Computed values

tin antimonide(100) surface (I-4m2, tetragonal), 6.1 Å thick film by GGA-PBE -> work function 3.88 eV
W2MoS6, neutral W vacancy (site 2 of 2) in a sheet, 27-atom cell by revPBE -> work function 5.40 eV
BiNbC2 (R3m, rhombohedral), freestanding sheet, 4-layer by GGA-PBE (remark: doubtful) -> work function 5.58 eV
calcium boride(110) surface (Pm-3m, cubic), 14.6 Å thick film by r²SCAN -> work function 5.16 eV; vs experiment: CaB6 (Pm-3m): work function = 2.9 eV (thermionic emission)
CuAl2SiN4(11-20) surface (P-6m2, hexagonal), 4.7 Å thick film by GGA-PBE -> work function 4.92 eV
ordered W0.5Mo0.5N(100) surface (Imm2, orthorhombic), 5.7 Å thick film by DFT-LDA -> work function 4.46 eV
ZrTiSn2Se8 (P2/m, monoclinic), freestanding sheet, 2-layer by GGA-PBE -> work function 5.65 eV
NbWS2Se2 (Cm, monoclinic), freestanding sheet, 2-layer by GGA-PBEsol (remark: doubtful) -> work function 5.49 eV
pyrite-type palladium diselenide(010) surface, 9.4 Å thick film by r²SCAN -> work function 4.77 eV; vs experiment: PdSe2 (puckered pentagonal layered, Pbca): work function = 4.88 eV (film, 20 layers, Kelvin probe force microscopy)
TiGeSb, (100) film, about 7 Å thick, with Sn for the outermost Sb by GGA-PBEsol -> work function 4.20 eV
HfNb2TiC4 (C2/m), (010) surface, 4.7 Å film by GGA-PBEsol -> work function 3.89 eV
copper monoxide(101) surface (P42/mmc, tetragonal), 10.3 Å thick film by WC -> work function 5.54 eV; vs experiment: CuO (C2/c): work function = 5.34 eV (photoemission)
Co2NiCu2(001) surface (Immm, orthorhombic), 18.6 Å thick film by DFT-LDA -> work function 4.13 eV
HfSTe (P3m1, trigonal), freestanding sheet, 5-layer by DFT-LDA -> work function 5.05 eV
elemental tantalum, film, in (110) orientation,, ~14 Å thick, outermost Ta replaced by Ti by DFT-LDA (remark: doubtful) -> work function 4.43 eV
Li3Cd(110) surface (Fm-3m, cubic), 4.7 Å thick film by GGA-PBEsol -> work function 3.08 eV
Ni2SiGe (Pmc21), (010) surface, 11.3 Å film by GGA-PBEsol -> work function 4.43 eV
carborundum(10-10) surface (P63/mmc, hexagonal), 9.9 Å thick film by GGA-PBEsol -> work function 6.05 eV; vs experiment: SiC (hexagonal, P63mc): work function = 4.4 eV (300 K)
TiNbAlC(11-20) surface (P-6m2, hexagonal), 4.6 Å thick film by r²SCAN -> work function 3.74 eV
Ni2Si (Fm-3m), (110) surface, 16.9 Å film by r²SCAN -> work function 4.89 eV; vs experiment: Ni2Si (Pnma): work function = 4.94 eV
TiGeS2Se2, freestanding sheet by RPBE (remark: doubtful) -> work function 5.64 eV
CoNiSi2 (Pmn21), (010) surface, 5.2 Å film by RPBE -> work function 4.67 eV
titanium monoaluminide, film, in (110) orientation,, approx. thickness: 8 Å, orientation: {100} (parent cubic basis) by GGA-PBEsol -> work function 4.11 eV
Ru3Ga(0001) surface (P63/mmc, hexagonal), 4.3 Å thick film by DFT-LDA -> work function 5.13 eV